Simulation summary

GGA-PBEsol gives cesium hexafluorostannate (Cs$_2$SnF$_6$) (No. 225) an average electron effective mass of 0.69 m₀.
r2SCAN meta-GGA predicts that Ca$_3$SiO (No. 74) (-2% uniaxial strain parallel to [100]) has a V/N of 20.6 Å^3/atom. Experimentally, unstrained Ca3SiO (Pnma) has a volume of 20.98 Å³/atom (diffraction).
r2SCAN meta-GGA gives Pd$_3$TeSe$_5$ (No. 146) a calculated band gap of 0.00 eV.
r2SCAN+rVV10 gives lead(II) oxide (PbO) (No. 64) (with the lattice vectors of SnO) an average nearest-neighbor distance of 2.254 angstrom and an average nearest-neighbor distance at the 4-coordinate Pb site of 2.335 angstrom.